Calculated properties

Q: What does r2SCAN meta-GGA give for LiRu2O4 [Fd-3m]?
A: The maximum magnetic moment on an individual atom is 0.99 μ_B, the Js is 0.47 T and the min(E_non-FM) − EFM is 6 meV per magnetic atom.

Task: estimate the HSE06 hybrid DFT result for BiIBr3 [F222].
Answer: calculated band-gap energy 2.17 eV

Q: What does r2SCAN meta-GGA give for Sn2VTi3 [P-6m2, hexagonal]?
A: The volume is 18.1 Å^3/atom.

Q: What does r2SCAN+rVV10 give for orthorhombic calcium hafnium oxide?
A: The calculated band-gap energy is 5.04 eV.

Q: What does r2SCAN meta-GGA give for Ce2Rh3Ga [R-3m]?
A: The bulk modulus B0 is 134 GPa.

Task: estimate the DFT (PBE) result for OsNbB [Pnma, orthorhombic].
Answer: formation energy from the elements -0.42 eV/atom

Q: What does r2SCAN meta-GGA give for BaSrC2O6 [R-3c, rhombohedral]?
A: The magnetization M is 0.00 μB/atom.

Task: estimate the r2SCAN meta-GGA result for MgY2S4 [Cmc21, orthorhombic].
Answer: volume 21.6 Å^3/atom

Q: What does r2SCAN meta-GGA give for TiCo3Be2 [P-3m1]?
A: The density is 6.75 g cm⁻³, the formation energy ΔEcp relative to the most competing phases is 43 meV/atom, the cohesion energy is 4.66 eV/atom and the DOS at the Fermi level is 0.36 per eV per atom.

Task: estimate the r2SCAN meta-GGA result for IrPtRbF6 [Pmmm, orthorhombic].
Answer: volume 16.8 Å^3/atom

Q: What does r2SCAN+U give for NiSrTeO6 [P6322, hexagonal]?
A: The volume is 13.2 Å^3/atom.

Q: What does r2SCAN meta-GGA give for NaZnBi [P63/mmc]?
A: The volume is 28.0 Å^3/atom.

Task: estimate the r2SCAN+rVV10 result for silicon monophosphide (SiP) [C2/m, monoclinic].
Answer: density 2.37 g cm⁻³, formation energy ΔEcp relative to the most competing phases -42 meV/atom and cohesion energy 4.35 eV/atom
Experimentally, SiP (Cmc21) has a density of 2.4 g/cm³ (powder).

Q: What does r2SCAN meta-GGA give for ZnSiO6H6 [R3, rhombohedral]?
A: The density is 3.29 g cm⁻³, the formation energy ΔEcp relative to the most competing phases is 58 meV/atom and the cohesion energy is 4.16 eV/atom.

Task: estimate the r2SCAN+rVV10 result for lead selenohypodiphosphate (Pb2P2Se6) [P-31c, trigonal] (remark: the crystal is unstable).
Answer: energy release (−ΔE) on reactive uptake of O2 5.94 eV per molecule

Q: What does HSE06 hybrid DFT give for Bi2LaTe2F2 [R-3m, rhombohedral]?
A: The calculated direct band gap is 0.88 eV.

Q: What does r2SCAN meta-GGA give for Sr2CdPb [Fm-3m]?
A: The formation energy from the elements is -0.59 eV/atom.

Q: What does HSE06 hybrid DFT give for K3Cu3As2 [R-3m]?
A: The magnetization M is 0.00 μB/atom.

Task: estimate the r2SCAN+rVV10 result for BaHAt [P4/nmm, tetragonal].
Answer: volume 30.0 Å^3/atom

Q: What does r2SCAN meta-GGA give for cubic perovskite strontium ferrate(IV)?
A: The density is 5.66 g cm⁻³, the formation energy ΔEcp relative to the most competing phases is -27 meV/atom, the cohesion energy is 5.28 eV/atom and the DOS at the Fermi level is 0.17 per eV per atom.
When it is measured, the density is 5.488 g/cm³ (perovskite, from unit-cell volume).

Q: What does HSE06 hybrid DFT give for BeNaP [P63/mmc, hexagonal]?
A: The formation energy from the elements is -0.54 eV/atom.

Q: What does r2SCAN+D3 give for AgTe2I [P21/c, monoclinic]?
A: The calculated band-gap energy is 1.26 eV.

Task: estimate the HSE06 hybrid DFT result for tellurium(IV) oxide (TeO2) [Pmc21, orthorhombic].
Answer: calculated direct band gap 4.50 eV, calculated fundamental gap including spin–orbit effects 4.46 eV, density 5.45 g cm⁻³ and formation energy ΔEcp relative to the most competing phases 56 meV/atom
Experiment gives TeO2 (P41212) a density of 5.75 g/cm³. Experiment gives TeO2 (P43212) a band gap of 3.69 eV (powder, 295 K, diffuse reflectance). Experiment gives TeO2 (alpha-TeO2 (paratellurite), P41212) a smallest direct gap of 3.79 eV (powder, diffuse reflectance spectroscopy).

Q: What does r2SCAN meta-GGA give for VTiF6 [Fm-3m, cubic]?
A: The magnetization M is 0.00 μB/atom.

Q: What does r2SCAN+rVV10 give for PdRaF4 [P42/mmc, tetragonal]?
A: The density is 5.29 g cm⁻³, the formation energy ΔEcp relative to the most competing phases is 67 meV/atom and the cohesion energy is 4.34 eV/atom.

Task: estimate the r2SCAN+D4 result for HAsOBr2 [P-1].
Answer: density 3.51 g cm⁻³ and formation energy ΔEcp relative to the most competing phases 43 meV/atom

Q: What does r2SCAN meta-GGA give for Zn3NiS4 [Pm-3m]?
A: The volume is 15.7 Å^3/atom.

Q: What does DFT (PBEsol) give for RuNiLaBaO6 [R3, rhombohedral]?
A: The formation energy from the elements is -2.03 eV/atom.

Task: estimate the r2SCAN+rVV10 result for Ag2Tl2SiS4 [C2/c, monoclinic].
Answer: volume 23.4 Å^3/atom

Task: estimate the r2SCAN+U result for Mn2TeO6 [P21/c].
Answer: density 5.71 g cm⁻³ and formation energy ΔEcp relative to the most competing phases 6 meV/atom
Measurements on Mn2TeO6 (trirutile, P42/mnm) find a density of 5.69 g/cm³ (powder, 293 K, pycnometry).

Q: What does r2SCAN+U give for MnFe2TcO6 [Pc]?
A: The calculated band-gap energy is 1.35 eV.

Task: estimate the r2SCAN meta-GGA result for C15 Ni2Np.
Answer: shear modulus G 50.8 GPa and Young's modulus 135 GPa